First-principles data

With r²SCAN, we obtain for AlCa2W (P4/nmm) a volume of 25.3 Å³/atom. Calculations on AsB2Ta4V (I4/mcm) with r²SCAN yield a net magnetic moment of 0.00 μB/atom. With r²SCAN+U, we obtain for FeMnO6RhSc (P3m1) a density of 5.39 g/cm³ and an energy above competing phases of 57 meV/atom. Calculations on Fe6HMn (I4/mmm) with r²SCAN yield a largest atomic moment of 3.04 μB, a magnetisation of 2.57 T, a size of the spin polarisation at Fermi level of 62 % and a lead of parallel spins over the best other order of 7 meV per magnetic atom. With PBE0, we obtain for SrHf(BO3)2 (R3) a net magnetic moment of 0.00 μB/atom. With r²SCAN+rVV10, we obtain for MgSb2Sn2 (C2) a formation energy of -0.15 eV/atom. With r²SCAN, we obtain for C5HfW4 (R-3m) a net magnetic moment of 0.00 μB/atom. Calculations on Fe3GaHfTi (R3m) with r²SCAN yield a density of 9.04 g/cm³, an energy above competing phases of 17 meV/atom, a cohesive energy of 4.96 eV/atom and a states at Fermi level of 0.57 per eV per atom. Calculations on GeNi6Si (P4/mmm) with r²SCAN yield a volume of 10.7 Å³/atom. Calculations on ZrNb3Mn6Fe2 (P3m1) with r²SCAN yield a volume of 14.2 Å³/atom. With r²SCAN, we obtain for CN2Ti (P2/c) a formation energy of -0.55 eV/atom. With r²SCAN, we obtain for Ag2Bi2Cs3Li (C2/m) a formation energy of -0.43 eV/atom. Calculations on GaTi2SbO8 (Immm) with r²SCANh yield a calculated band gap of 3.01 eV. Calculations on Fe8Hf3Ta (P3m1) with r²SCAN yield a largest atomic moment of 2.57 μB, a magnetisation of 1.04 T, a size of the spin polarisation at Fermi level of 16 % and a lead of parallel spins over the best other order of 46 meV per magnetic atom. Experimentally, Fe8Hf3Ta (P63/mmc) has an ordered moment of 1.02 μB (for Fe, 2 K, neutron powder diffraction). With r²SCAN, we obtain for the (2-1-12) AuZn surface (P31m) a surface energy of 0.91 J/m2. Calculations on CoO6RuZr (Pna21) with r²SCAN+U yield a calculated band gap of 0.90 eV. With r²SCAN, we obtain for CaCr2Bi2 (Pmma) a formation energy of -0.30 eV/atom. Calculations on CaMoSrTe4 (P-1) with r²SCAN yield a density of 5.23 g/cm³, an energy above competing phases of 271 meV/atom, a cohesive energy of 3.65 eV/atom and a states at Fermi level of 0.35 per eV per atom. With r²SCAN, we obtain for NbO2 (P21/c) (no spin) a volume of 11.7 Å³/atom. Measurements on NbO2 (I41/a) find a volume of 11.71 Å³/atom (diffraction). Calculations on N2TiY2 (Cmm2) with r²SCAN yield a formation energy of -1.58 eV/atom. Calculations on Hf4VC3As2 (P-3m1) with GGA-PBEsol yield a formation energy of -0.93 eV/atom. Calculations on Mn2FeAs (Pmmm) with r²SCAN yield a largest atomic moment of 3.69 μB, a magnetisation of 0.49 T, a size of the spin polarisation at Fermi level of 31 % and a lead of parallel spins over the best other order of -113 meV per magnetic atom. Calculations on TcClF3 (Pc) with r²SCAN+rVV10 yield a largest atomic moment of 1.50 μB, a magnetisation of 0.00 T and a lead of parallel spins over the best other order of -13 meV per magnetic atom. With r²SCAN+rVV10, we obtain for Rh2S6SiZn (Imma) a formation energy of -0.75 eV/atom.